tetragonal Hg2O7Zn5 (I-4m2) by DFT-r2SCAN → theoretical energy gap 0.00 eV
Cr2AuSe4 (Fd-3m) by DFT-r2SCAN → net magnetic moment μ 0.77 Bohr magnetons per atom
monoclinic Se3SnTeTi (Cm) by r²SCAN-L → electronic DOS in a window of about ±0.2 eV centered on the Fermi energy 0.197 states/eV per atom
HfNb2Cu (P4/mmm) by PET-OMat-S (machine-learned potential) → min. optical phonon freq. at Γ (imag. as negative) 74.36 cm-1
triclinic Fe6Mn3Ni4Pd2 (P-1) by DFT-r2SCAN (remark: doubtful) → volume per atom 12.5 A^3/atom
Co2IrNi3Ga2 (P-4m2) by DFT-HSE06 → electronic DOS in a window of about ±0.2 eV centered on the Fermi energy 0.308 states/eV per atom, spin polarization near the Fermi level -24.93 %, largest atomic spin magnetic moment 2.090 μ_B
B7N3P3As (Imm2) by GFN1-xTB (tight binding) → volume per atom 9.4 A^3/atom
tetragonal Au4Bi4Cu (I-42m) by DFT-r2SCAN → volume per atom 24.2 A^3/atom
SrCaTe4 (P4/nbm) by GW (G0W0@r²SCAN) → strong optical absorption onset E_onset at 10 μm⁻¹ 2.694 eV, optical reflectance for 589 nm light 27.34 %, refractive index n (λ = 589 nm) 3.192, extinction coefficient at 589 nm 0.000, refractive index n (λ = 193 nm) 2.289, extinction coefficient at 193 nm 1.848
monoclinic NbP2 (niobium diphosphide) (C2/m) by DFT-r2SCAN → shortest Nb–neighbor distance in the first coordination shell 2.581 Å, longest Nb bond length in the first coordination shell 3.293 Å
tetragonal dimolybdenum boride (I4/mcm), under biaxial strain of +1% in the (001) plane by PET-OMat-S (machine-learned potential) → strain energy 2.909 meV atom⁻¹, mean in-plane normal stress in the tension-positive convention 3.783 GPa
monoclinic ordered Zr2Te2.5S0.5 (C2/m) by DFT-HSE06 (remark: doubtful: it includes the strain energy of another functional's geometry) → E_f -1.18 eV/atom
orthorhombic NO2SrTa (Ima2), under biaxial strain of -1.5% in the (001) plane by DFT (LDA) → theoretical minimum direct energy gap 0.931 eV [experiment: unstrained NO2SrTa (perovskite, I4/mcm): optical gap = 2.1 eV (powder, from absorption onset wavelength, diffuse reflectance)]
trigonal C5Mo2Si2Ta (P3m1) by PET-OMAD-S (machine-learned potential) → bulk modulus 221 GPa
zinc blende cadmium selenide (F-43m), under biaxial strain of +2.4% in the (110) plane by SCAN → electron effective mass 0.08 m₀ [experiment: CdSe (F-43m): electron mass = 0.119 m_e (film, doped, 10.5 nm, 4.2 K, cyclotron resonance)]
tetragonal Ge4Ni2VZr (P4mm) by SevenNet-l3i5 (machine-learned potential) → min. optical phonon freq. at Γ (imag. as negative) 79.41 cm-1
tetragonal ClCsNa2O (P4/mbm) by GAM → E_f -1.22 eV/atom
rhombohedral MoN4Ti3 (R-3m), under biaxial strain of +1% in the (0001) plane by DFT-r2SCAN → lattice strain Δd/d0 of the (0001) planes -0.907 %
K4NiO4 (C2/m), spins alternating (110) planes by DFT-PBEsol → largest atomic spin magnetic moment 0.889 μ_B, ΔE relative to the ferromagnetic (FM) start 29.97 meV per Ni atom
cubic Ba2HfNbO6 (Fm-3m), under biaxial strain of +3% in the (111) plane by PET-OMAD-S (machine-learned potential) → volume per atom 14.4 A^3/atom
trigonal AgAu2NiPd2 (P3m1) by PBEsol+SOC → net magnetic moment μ 0.06 Bohr magnetons per atom
Ag4InGaB2S8 (C2) by mBJ → theoretical energy gap 2.36 eV
PdInSb4 (P4/mmm), on the lattice of PdAgSb4 by DFT-r2SCAN → average distance from each atom to its closest neighbor 2.849 Å, ⟨d⟩ from the In site to its 8 NNs 3.015 Å
monoclinic Cd4PbS3Te2 (Cm), using the Cd4HgS3Te2 cell parameters by DFT-PBEsol → theoretical minimum direct energy gap 1.366 eV